DFT results

vanadium aluminum carbide MAX phase(10-10) surface, thickness t = 10.1 Å by PBE => E<sub>vac</sub> − E<sub>F</sub> 3.87 eV
L21 Co<sub>2</sub>MnTi(1 1 0) surface, thickness t = 4.1 Å by PBE (remark: doubtful) => E<sub>vac</sub> − E<sub>F</sub> 4.28 eV
orthorhombic CrHfN<sub>3</sub>Ti(0 1 0) surface in Imm2, orthorhombic, thickness t = 4.3 Å by optB88-vdW => E<sub>vac</sub> − E<sub>F</sub> 3.23 eV
Sc<sub>2</sub>O<sub>3</sub> (scandium(III) oxide), thin (0001)-oriented layer, approximately 7 Å thick, with Se on the outermost O sites by rSCAN (remark: doubtful) => E<sub>vac</sub> − E<sub>F</sub> 4.91 eV
orthorhombic HfSi<sub>2</sub>Ti(1 0 0) surface in Pmn2<sub>1</sub>, orthorhombic, thickness t = 9.2 Å by r2SCAN => E<sub>vac</sub> − E<sub>F</sub> 3.70 eV
Pd (palladium), thin (001)-oriented layer, approximately 10 Å thick, with Co on the outermost Pd sites by PBE => E<sub>vac</sub> − E<sub>F</sub> 4.00 eV
orthorhombic HfN<sub>2</sub>TiZr<sub>2</sub>(0 1 0) surface in Amm2, orthorhombic, thickness t = 11.4 Å by PBEsol => E<sub>vac</sub> − E<sub>F</sub> 3.38 eV
trigonal HfSeTe in P3m1, trigonal, 2D sheet, N = 2 layers by vdW-DF-cx (remark: doubtful) => E<sub>vac</sub> − E<sub>F</sub> 4.98 eV
monoclinic MoReS<sub>4</sub> in Cm, monoclinic, 2D sheet, layer number N = 1 by PBE => E<sub>vac</sub> − E<sub>F</sub> 4.33 eV
YCl, I substituting for Cl in a sheet, 1 in 18 by PBEsol => E<sub>vac</sub> − E<sub>F</sub> 4.72 eV
monoclinic CoIrSi<sub>2</sub>(1 0 0) surface in P2<sub>1</sub>, monoclinic, thickness t = 13.7 Å by PBEsol => E<sub>vac</sub> − E<sub>F</sub> 4.86 eV
orthorhombic GePt<sub>2</sub>Si(1 0 0) surface in Pmn2<sub>1</sub>, orthorhombic, thickness t = 3.7 Å by PBE => E<sub>vac</sub> − E<sub>F</sub> 4.83 eV
Li2PdAl in F-43m, (110) surface, 6.5 Å film by PBEsol => E<sub>vac</sub> − E<sub>F</sub> 3.73 eV
orthorhombic RuY<sub>3</sub>(0 1 0) surface in Pnma, orthorhombic, thickness t = 9.1 Å by HSE06 => E<sub>vac</sub> − E<sub>F</sub> 2.65 eV
Ag (elemental silver), thin (10-10)-oriented layer, approximately 7 Å thick, with Al on the outermost Ag sites by PBEsol => E<sub>vac</sub> − E<sub>F</sub> 4.65 eV
tetragonal Au<sub>2</sub>Ca<sub>2</sub>Pb(1 0 0) surface in P4/mbm, tetragonal, thickness t = 7.9 Å by LDA => E<sub>vac</sub> − E<sub>F</sub> 3.01 eV
CsCl-type LiHg in Pm-3m, (110) surface, 6.9 Å film by LDA (remark: doubtful) => E<sub>vac</sub> − E<sub>F</sub> 4.01 eV
NbSTe in R3m, sheet, 1 layer by LDA (remark: doubtful) => E<sub>vac</sub> − E<sub>F</sub> 5.14 eV
CuCrSe2 in R3m, (11-20) surface, 5.5 Å film by r2SCAN => E<sub>vac</sub> − E<sub>F</sub> 5.11 eV
trigonal Al<sub>3</sub>CoCu(11-20) surface in P3m1, trigonal, thickness t = 4.0 Å by optB86b-vdW => E<sub>vac</sub> − E<sub>F</sub> 4.64 eV
Co, (111) film, about 10 Å thick by vdW-DF => E<sub>vac</sub> − E<sub>F</sub> 4.88 eV
beta-nickel monoaluminide(1 1 0) surface, thickness t = 6.1 Å by optB86b-vdW => E<sub>vac</sub> − E<sub>F</sub> 4.86 eV; vs experiment: work function 4.81 eV (CsCl structure (B2), (110) face, photoemission low-energy cutoff)
CaGe, thin (001)-oriented layer, approximately 8 Å thick, with Sc on the outermost Ca sites by PBEsol+U => E<sub>vac</sub> − E<sub>F</sub> 3.90 eV
monoclinic NbS<sub>4</sub>W in Cm, monoclinic, 2D sheet, N = 2 layers by LDA => E<sub>vac</sub> − E<sub>F</sub> 6.12 eV